First-principles data

CoNi$_5$Al in I4mm, no. 107 by OFR2 => calculated band gap 0.0 eV
Ti$_6$MoCu in I4/mmm, no. 139 by PBEsol (remark: doubtful: it relaxed to a cell whose proportions differ from the given one's by over 8%) => calculated band gap 0.0 eV
In$_5$GaAl$_2$N$_4$As$_4$ in Pm, no. 6 by LDA => calculated band gap 0.0 eV
Pt$_3$O$_8$ in R$\bar{3}$, no. 148 by LDA => calculated band gap 0.0 eV
C$_6$H$_5$N$_3$OS in P2$_1$, no. 4, under 4 GPa pressure by PBEsol+D3(BJ) => calculated band gap 2.2 eV
MgZn$_3$Hg$_2$Te$_6$ in C2, no. 5 by revM11 => calculated band gap 5.5 eV
Pd$_2$Pt$_6$Si in Immm, no. 71, -1.5% uniaxial strain parallel to [010] by vdW-DF-cx => calculated band gap 0.0 eV
CdO in P3m1, no. 156 by HSE06 => calculated band gap 1.1 eV; vs lab value: CdO (Fm-3m): band gap 0.84 eV (100 K, thermoreflectance)
Sc$_4$Ag$_2$ZnAl in R$\bar{3}$m, no. 166 by HSE06 => calculated band gap 0.0 eV
Ga$_2$BN$_2$Sb in P3m1, no. 156, cell parameters taken from Al$_2$BN$_2$Sb by r2SCAN+rVV10 => calculated band gap 0.0 eV
Li$_2$SiTe$_3$ in Imm2, no. 44 by TM => calculated band gap 0.3 eV
Cu$_2$MgSiSSe$_3$ in Cm, no. 8 by HSE06 => calculated band gap 2.2 eV
Sc2Al3BN6 in R3, +3% biaxial strain in the (0001) plane, other dimensions held by LC-ωPBE => calculated band gap 9.5 eV
Mn$_5$HgSe$_3$Te$_3$ in P3m1, no. 156 by TM => calculated band gap 0.0 eV
YTaO$_4$ in P$\bar{4}$m2, no. 115, under 2.5 GPa pressure by GW (G0W0 from LDA) => calculated band gap 4.0 eV; vs lab value: YTaO4 (P2/c) at ambient pressure: band gap 5.1 eV (powder, absorption edge and luminescence excitation)
SnSe$_2$ in Fd$\bar{3}$m, no. 227 by rSCAN => calculated band gap 0.6 eV; vs lab value: SnSe2 (P-3m1): band gap 1.0 eV